Calculated properties

* GaAlBN3 (space group Cmc21), neutral B interstitial, 24-atom cell: HSE06 (remark: doubtful) computed largest gap near EF 1.738 eV
* Sn₅S₆Se₄, As substitutional on S (As_S) (site 2 of 3) in a sheet, substitution level 1/12: EV93 computed largest gap near EF 1.037 eV, computed HOMO-LUMO energy gap ΔEHL 0.000 eV
* Bi₂MgTe₄ (space group #166): DSH computed largest gap near EF 1.116 eV, computed HOMO-LUMO energy gap ΔEHL 1.116 eV
* ReCs₃O₄ (space group #121), Ba substitutional on Cs (Ba_Cs) (site 1 of 2), substitution level 1/12: HSE06 computed largest gap near EF 1.889 eV, computed HOMO-LUMO energy gap ΔEHL 0.000 eV, total spin moment per cell 1 μB, highest spin moment of any atom 0.402 μB
* TiBaO₃ (space group #20): r²SCAN+rVV10 computed largest gap near EF 2.437 eV, computed HOMO-LUMO energy gap ΔEHL 2.437 eV [observed: TiBaO3 (perovskite): band gap 3.2 eV (approximate, undoped)]
* HfS₃ (space group #11): DD-r²SCANH computed largest gap near EF 2.235 eV, computed HOMO-LUMO energy gap ΔEHL 2.235 eV [observed: band gap 2.45 eV (monoclinic P2_1/m, single crystal, UV-VIS absorption)]
* NbBiBa₂O₆ (space group #15), Pb substitutional on Ba (Pb_Ba) (site 2 of 2), substitution level 1/8: HISS computed largest gap near EF 4.449 eV, computed HOMO-LUMO energy gap ΔEHL 4.449 eV [observed: NbBiBa2O6 (double perovskite, R-3): band gap 2.8 eV (film, 300 K, UV-vis-NIR absorption)]
* KLi2As (space group R-3m): HSE06 computed largest gap near EF 1.089 eV, computed HOMO-LUMO energy gap ΔEHL 1.089 eV
* Sr3VN3 (space group Cmcm), neutral Sr vacancy (site 1 of 2), 28-atom cell: DD-RSH-CAM (remark: doubtful) computed largest gap near EF 0.994 eV
* epsilon-InSe, Al substitutional on In (Al_In) (site 2 of 2), substitution level 1/16: DD-r²SCANH computed largest gap near EF 1.596 eV, computed HOMO-LUMO energy gap ΔEHL 1.596 eV [observed: undoped InSe (P-6m2): band gap 1.31 eV (4 K, near-band-edge photoluminescence peak)]
* AlGaCu₂O₄ (space group #44): AM05 computed largest gap near EF 1.525 eV, computed HOMO-LUMO energy gap ΔEHL 1.525 eV [observed: CuAl0.5Ga0.5O2 (alloy, R-3m): band gap 2.84 eV (optical absorption)]
* hexagonal GaTe, Ta substitutional on Te (Ta_Te), substitution level 1/16: HSE06+D3(BJ) computed largest gap near EF 0.435 eV, computed HOMO-LUMO energy gap ΔEHL 0.000 eV [observed: GaTe (P63/mmc): smallest direct gap 1.45 eV (film, optical transmission)]
* M'-TaYO₄, Sc substitutional on Y (Sc_Y), substitution level 1/4: HISS computed largest gap near EF 6.799 eV, computed HOMO-LUMO energy gap ΔEHL 6.799 eV [observed: TaYO4 (P2/c): optical gap 5.1 eV (at an unstated temperature, from absorption and luminescence, on a powder)]
* 2H-SnS2 (space group P-3m1), Au substituting for Sn, 1 in 9: HSE06 (remark: doubtful: the k-mesh, or the interpolation on it, may be too coarse) computed largest gap near EF 0.395 eV, total spin moment per cell 0.000 μB, highest spin moment of any atom 0.000 μB [observed: undoped SnS2 (CdI2 type, P-3m1): band gap 2.21 eV (single crystal, 300 K, indirect, allowed transitions, optical absorption)]
* ZnMgSSe (space group #8), Li substitutional on Zn (Li_Zn) (next to 1 S and 3 Se), substitution level 1/8: r2SCAN computed largest gap near EF 2.438 eV, computed HOMO-LUMO energy gap ΔEHL 0.000 eV
* ZrCuSiAs-type LaZnAsO (space group P4/nmm): DD-r²SCANH computed largest gap near EF 1.512 eV, computed HOMO-LUMO energy gap ΔEHL 1.512 eV [observed: band gap 1.5 eV (tetragonal ZrCuSiAs-type, quoted from earlier work)]